{"compound": "rocksalt EuO", "method": "MACE-MPA-0 (machine-learned potential)", "mean atomic volume [Å³ per atom]": 16.4, "lab value": "volume 17.01 Å³/atom (diffraction)"}